Simulation summary

| Crystal | Symmetry | System | observed | Method | Calculated energy band gap [eV] |
|---|---|---|---|---|---|
| InN2Sc | R-3m | at 6 GPa | - | DD-RSH-CAM | 3.35 |
| Br2ClRb3 | P-3m1 | - | - | DD-r2SCANH | 7.53 |
| CdCu2SSe3Si | Cm | +1.6% uniaxial strain along [100], other dimensions held | - | PBE0 | 2.30 |
| P2PbSi | I-42d | on the lattice of CdSiP2 | - | HISS | 0.00 |
| BaBi2Cs2Sr | P-4m2 | - | - | PBE0+SOC | 1.32 |
| BaCaPtO3 | C2/m | on the lattice of BaSrPtO3 | - | DFT-r2SCAN | 1.06 |
| Ti4ZnCoN2 | Amm2 | - | - | DFT-HSE06 | 0.00 |
| InB4P4Sb | Imm2 | - | - | DFT-HSE06 | 0.00 |
| BeSe2Te3Zn4 | Cm | - | - | DFT-HSE06 | 2.09 |
| titanium aluminide (TiAl) | Cmcm | - | TiAl (phase not stated): band gap = 0 eV (metallic, no gap) | DFT-r2SCAN | 0.00 |
| indium monoselenide (InSe) | C2/m | - | InSe (phase not stated): band gap = 1.32 eV (0 K) | HSE06+D3(BJ) | 1.13 |
| KAlSeTe | I212121 | +3.6% uniaxial strain along [010] | - | DD-r2SCANH | 3.97 |
| 3R-CuLaO2 | - | - | - | MS1 | 2.84 |
| hafnium disulphide (HfS2) | R-3m | +1% uniaxial strain along [0001], other dimensions held | unstrained HfS2 (1T, CdI2-type, P-3m1): band gap = 1.99 eV (300 K, optical absorption) | rev-vdW-DF2 | 0.92 |
| NiSiTi2 | P4/mmm | on the lattice of V2NiSi | - | DFT-PBEsol | 0.00 |
| MoSe4V | P-6m2 | - | - | HSE12s | 0.00 |